Calculations on Cu3Au-type PdCu3 (under 1.5 GPa) with MEAM (force field) yield a volume per atom of 11.9 Å3/atom. When PdCu3 (Pm-3m) at ambient pressure is measured, the volume is 12.56 Å³/atom (diffraction). Calculations on Ga4NP2As (Pm) with GFN1-xTB (tight binding) yield a volume per atom of 20.3 Å3/atom. With r2SCAN+SOC, we obtain for CrAs2 (C2/m) a volume per atom of 15.1 Å3/atom. Calculations on Cu3Zn (I4/mmm) with HSE yield a volume per atom of 12.5 Å3/atom. With PET-MAD-S 1.6 (machine-learned potential), we obtain for SrMgAl3 (I-4m2) a volume per atom of 23.6 Å3/atom. Calculations on NaLuRuH6 (F-43m) with GGA-PBEsol yield a volume per atom of 8.9 Å3/atom. With GGA-PBEsol, we obtain for Rb3K2AgBiSb (R3m) a volume per atom of 39.1 Å3/atom. Calculations on In2BAlAs4 (R3m) with GGA-PBEsol yield a volume per atom of 23.1 Å3/atom.